First-principles data

Compound & Space group & System & Functional & Remark & Result & lab value \\
\hline
Ba1 Ca1 Nb2 O6 & R32, no. 155 & - & r²SCAN & - & v$_F$ (rms) 6.29 10⁵ m/s; ħω_p,a 4.50 eV; b-axis plasma frequency 4.50 eV; ω$_p$,c 4.63 eV & - \\
Be4 C5 Hf3 & R-3m, no. 166 & - & isotropic Eliashberg theory in r2SCAN & - & r2SCAN superconducting transition temperature from isotropic Eliashberg theory 0.0 K & - \\
BaNbO2N & P4mm & - & r2SCANh & - & theoretical smallest direct gap 2.96 eV; D$_{calc}$ 6.29 g/cm3 & - \\
Bi1 Sb1 Th1 & Pnma, no. 62 & - & r2SCAN+rVV10 & - & D$_{calc}$ 10.13 g/cm3; energy relative to the most stable decomposition products 26 meV/atom; cohesive energy (E$_{coh}$) 4.71 eV/atom; N(E$_F$) 0.11 per eV per atom & - \\
YAsS & Pnma & - & r²SCAN & - & total magnetic moment per atom 0.00 Bohr magnetons per atom & - \\
Ra2Ba4Er3Pa3O18 & C2/m & - & r²SCAN & - & volume per atom 16.7 Å^3/atom & - \\
Ta2Ni3Si & P63/mmc & - & r²SCAN & - & D$_{calc}$ 12.21 g/cm3; energy relative to the most stable decomposition products 19 meV/atom; cohesive energy (E$_{coh}$) 6.26 eV/atom; N(E$_F$) 0.58 per eV per atom & - \\
LuAlTeO6 & P312 & (20-21) surface & r²SCAN & may be polar & surface energy 1.68 J m⁻² & - \\
gamma-TeO2 & P212121 & - & HSE & - & theoretical smallest direct gap 4.47 eV & TeO2 (alpha-TeO2 (paratellurite), P41212): smallest direct gap 3.79 eV (powder, diffuse reflectance spectroscopy) \\
BaMgZn4 & P6/mmm & (0001) surface & r²SCAN & - & surface energy 0.84 J m⁻² & - \\
Al2 Ca1 O4 & Fd-3m, no. 227 & - & r²SCAN & - & volume per atom 10.8 Å^3/atom & Al2 Ca1 O4 (P21/c): volume 12.73 Å³/atom (diffraction) \\
Br1 Cl1 Sr1 & Pnma, no. 62 & - & r²SCAN & - & D$_{calc}$ 4.06 g/cm3; cohesive energy (E$_{coh}$) 4.13 eV/atom & - \\
O6 Pb1 Sr2 Ti1 & P2$_1$/c, no. 14 & - & r²SCAN & - & m*$_{DOS}$,e 0.41 m_e; m*$_{DOS}$,h 3.51 m_e; minimum interband spacing to the next-higher band over near-edge electron states 0.74 eV; smallest principal value of the conduction-band effective mass tensor 0.31 m_e; m*$_e$ along the heaviest axis 0.50 m_e; abs(E$_c$↑ − E$_c$↓) 0.00 eV & - \\
Au2 Be3 & Cmcm, no. 63 & - & r²SCAN & - & enthalpy of formation -0.09 eV/atom & - \\
ErCoB4 & Cmmm & - & r²SCAN & - & volume per atom 9.3 Å^3/atom & - \\
Na1 P1 Sn1 & P6$_3$mc, no. 186 & - & r2SCAN+rVV10 & - & volume per atom 25.1 Å^3/atom & - \\